Calculated properties

HISS run on Ti8CN4 (P-4m2), niobium atom occupying a titanium lattice site (site 4 of 4), sublattice concentration 1/16 finished: near-Fermi-level density of states (DOS, window half-width ≈ 0.4 eV) = 0.341 states/eV per atom
DFT-LDA run on Ba2SrO3 (Fddd) (remark: doubtful: it includes the strain energy of another functional's geometry) finished: enthalpy of formation = -2.94 eV atom⁻¹
WC run on Sc2WBiO8 (Cmmm), (010) surface, 6.9 Å film finished: calculated bandgap energy = 0.00 eV
r2SCAN+rVV10 run on Y2CS (11-20) (P6_3/mmc), film thickness 9.2 Å (remark: doubtful: it includes the strain energy of another functional's geometry) finished: surface energy γ = 1.82 J/m²
DFT-LDA run on Cr3Ir (Pm-3n), gallium atom occupying an iridium lattice site, sublattice concentration 1/8 finished: near-Fermi-level density of states (DOS, window half-width ≈ 0.4 eV) = 1.294 states/eV per atom
GGA-PBEsol run on LaGe3 (R-3m) finished: unit-cell edge length a = 6.337 Å, unit cell dimension c = 21.77 Å; vs expt.: a = 6.376, c = 22.272 Å (powder X-ray diffraction)
PET-MAD-S 1.6 (machine-learned potential) run on U2Co2In (P4/mbm), yttrium atom occupying a uranium lattice site, sublattice concentration 1/12 finished: ΔE_sub = -1.72 eV
HSE06 hybrid DFT run on RuCo2PtAl4 (Cmmm), neutral Pt-on-Ru antisite, 32-atom cell finished: near-Fermi-level density of states (DOS, window half-width ≈ 0.4 eV) = 0.225 states/eV per atom, spin polarization P close to the Fermi level = 8.59 %, total magnetic moment per cell = 6.451 μB, highest spin moment of any atom = 1.276 μB
rVV10 run on 1T-NbS2 (P-3m1), Se substituting for S, 5.56% Se (remark: doubtful: the cells may differ in a second way, such as a distortion that only some of them made, so their differences needn't come from the stated change) finished: near-Fermi-level density of states (DOS, window half-width ≈ 0.4 eV) = 0.509 states/eV per atom
r2SCAN meta-GGA run on CsAgZrF6 (P312), neutral H interstitial, 27-atom cell finished: total magnetic moment per cell = 1 μB, highest spin moment of any atom = 0.181 μB
DFT-LDA run on Sr4ZnIn3 (110) (P4/mmm), film thickness 5.6 Å (remark: doubtful) finished: near-Fermi-level density of states (DOS, window half-width ≈ 0.2 eV) = 0.762 states/eV per atom
r2SCAN meta-GGA run on cherepanovite (rhodium monoarsenide), (100) face, film thickness 5.6 Å finished: near-Fermi-level density of states (DOS, window half-width ≈ 0.2 eV) = 0.794 states/eV per atom
GGA-PBEsol run on Au3Cu2Ge (P4/mmm), (110) surface, 4.4 Å film finished: surface energy γ = 1.07 J/m²
optPBE-vdW run on ZrMoSe4 (Cm), sheet, 1-layer-thick film (remark: doubtful: it includes the strain energy of another functional's geometry) finished: enthalpy of formation = -0.81 eV atom⁻¹
r2SCAN meta-GGA run on In2Al4P5Sb (P3m1), neutral copper interstitial, 36 atoms/cell (remark: doubtful) finished: total magnetic moment per cell = 1 μB
DFT-LDA run on Sc3Ga4AlAs8 (Pm) finished: volume per atom = 24.2 Å3/atom
DFT-LDA run on AgZnCdAlS4 (I-4) finished: CBM effective mass = 0.17 mₑ
HSE06 hybrid DFT run on InAl3P2As2 (Pm), neutral aluminum vacancy defect (site 2 of 3), 32 atoms/cell finished: calculated largest Eg near the Fermi energy = 1.053 eV, calculated E_gap (HOMO-LUMO) = 0.000 eV
r2SCAN+rVV10 run on ThPdPb (F-43m), iridium atom occupying a palladium lattice site, sublattice concentration 1/8 finished: ΔE_sub = 0.49 eV
SevenNet-0 (machine-learned potential) run on Hf6GeAs2 (P31m), neutral arsenic vacancy defect, 27-atom supercell, elemental reference states finished: E_f = 3.39 eV
r2SCAN meta-GGA run on In5AlAs3Sb3 (Pm), neutral hydrogen interstitial, 24-atom supercell, elemental reference states finished: E_f = 1.28 eV
HSE06 hybrid DFT run on K2NiBr5 (I4mm) (remark: doubtful) finished: calculated largest Eg near the Fermi energy = 1.126 eV
PET-OMat-S (machine-learned potential) run on Fe8Co5Ni3 (P4mm) finished: elastic stiffness constant C11 = 153.9 GPa, elastic stiffness constant C12 = 157.8 GPa, elastic stiffness constant C13 = 126.4 GPa, elastic stiffness constant C33 = 193.3 GPa, elastic stiffness constant C44 = 104.3 GPa
r2SCAN meta-GGA run on Pd9AgZn2 (P4/mmm), neutral palladium vacancy defect (site 2 of 4), 48 atoms/cell finished: average outward displacement of the defect's nearest neighbors = -0.060 Å, maximum host-atom displacement Δr_max = 0.126 Å
HSE06 hybrid DFT run on cubic cerium dioxide (111), film thickness 15.6 Å finished: mean nearest-neighbour (NN) spacing = 2.312 Å, vertical distance between the film's topmost and bottommost nuclei = 13.91 Å, shortest interatomic distance = 2.290 Å
MEAM (force field) run on cobalt (110) (Fm-3m), film thickness 11.0 Å finished: surface energy γ = 2.09 J/m²; vs expt.: Co (Fm-3m): mean surface energy 2.282 J/m² (high temperature, near melting point)
r2SCAN meta-GGA run on CoMg3Zn5 (P-62m) finished: calculated bandgap energy = 0.00 eV
BEEF-vdW run on Sc3Zr2Co2 (001) (C2/m), film thickness 7.4 Å finished: workfunction = 2.86 eV
GGA-PBEsol run on BaInGa2Ge (C2), silicon atom occupying a germanium lattice site, sublattice concentration 1/5 finished: near-Fermi-level density of states (DOS, window half-width ≈ 0.4 eV) = 0.356 states/eV per atom
HSE06 hybrid DFT run on CdZn7SeTe7 (P1), neutral Zn vacancy (site 1 of 7), 32-atom cell, from the pure elements (remark: doubtful: it includes the strain energy of another functional's geometry) finished: E_f = 3.22 eV
SevenNet-l3i5 (machine-learned potential) run on VFe2Zn3 (P4/mmm) finished: volume per atom = 13.0 Å3/atom
MACE-MPA-0 (machine-learned potential) run on V5W2Cr (100) (I4/mmm), film thickness 10.6 Å finished: surface energy γ = 2.68 J/m²